According to revPBE, L12 Pt3Sn (space group Pm-3m) (under 8 GPa pressure) has a density of states within about 0.2 eV of the Fermi level of 0.284 states/eV per atom and a mean Fermi velocity of 3.237 10⁵ m/s. In experiments on Ag (Fm-3m), the plasma energy is 9.2 eV (optical constants). At the LDA level, Ag (space group Fm-3m) shows a density of states within about 0.2 eV of the Fermi level of 0.257 states/eV per atom, a mean Fermi velocity of 14.35 10⁵ m/s, a Drude plasma energy (mean over directions) of 9.359 eV and a resistivity times mean free path, ρλ (mean over directions) of 8.156 10⁻¹⁶ Ω m². According to r²SCAN, CaSn2Sb2 (space group P-3m1) (in the unit cell of CaZn2Sb2) has a density of states within about 0.2 eV of the Fermi level of 0.451 states/eV per atom. Experimentally, ZrNi2Sn (Fm-3m) has a Debye temperature of 318 K (calorimetric, low-temperature specific heat). According to PBEsol, full-Heusler ZrNi2Sn has a density of states within about 0.2 eV of the Fermi level of 0.574 states/eV per atom, a mean Fermi velocity of 3.774 10⁵ m/s, a Poisson's ratio (Hill average) of 0.355, a longitudinal speed of sound in a polycrystal of 5.118 km/s, a transverse speed of sound in a polycrystal of 2.426 km/s and an elastic Debye temperature of 328.7 K. At the r²SCAN level, δ′-niobium nitride ((0001)-plane biaxial strain: +1.2%) shows a density of states within about 0.2 eV of the Fermi level of 0.185 states/eV per atom, a mean Fermi velocity of 4.687 10⁵ m/s, an energy relative to the unstrained cell of 7.054 meV/atom and a mean in-plane stress, positive in tension of 8.697 GPa. At the PBE level, NiAs-type SnCu (space group P63/mmc) ((0001)-plane biaxial strain: +1.2%) shows a density of states within about 0.2 eV of the Fermi level of 0.342 states/eV per atom, a mean Fermi velocity of 10.94 10⁵ m/s, an energy relative to the unstrained cell of 2.717 meV/atom and a mean in-plane stress, positive in tension of 1.811 GPa. At the PBEsol level, TaVN2 (space group Imm2) (remark: doubtful) shows a density of states within about 0.2 eV of the Fermi level of 0.095 states/eV per atom. When W (Im-3m) is measured, the product of resistivity and mean free path is 10.1 10⁻¹⁶ Ω m² (film, by Fuchs' model, Fuchs-Sondheimer fit of resistivity against thickness). When unstrained W (Im-3m) is measured, the plasma energy is 7 eV (infrared surface-wave interferometry) and the plasma energy is 6.4 eV. According to LDA, W (tungsten) ((111)-plane biaxial strain: -2%) has a density of states within about 0.2 eV of the Fermi level of 0.479 states/eV per atom, a mean Fermi velocity of 8.555 10⁵ m/s, a Drude plasma energy (mean over directions) of 8.361 eV, a Drude plasma energy (in the basal plane) of 8.361 eV, a Drude plasma energy (along c) of 8.361 eV and a resistivity times mean free path, ρλ (mean over directions) of 7.072 10⁻¹⁶ Ω m².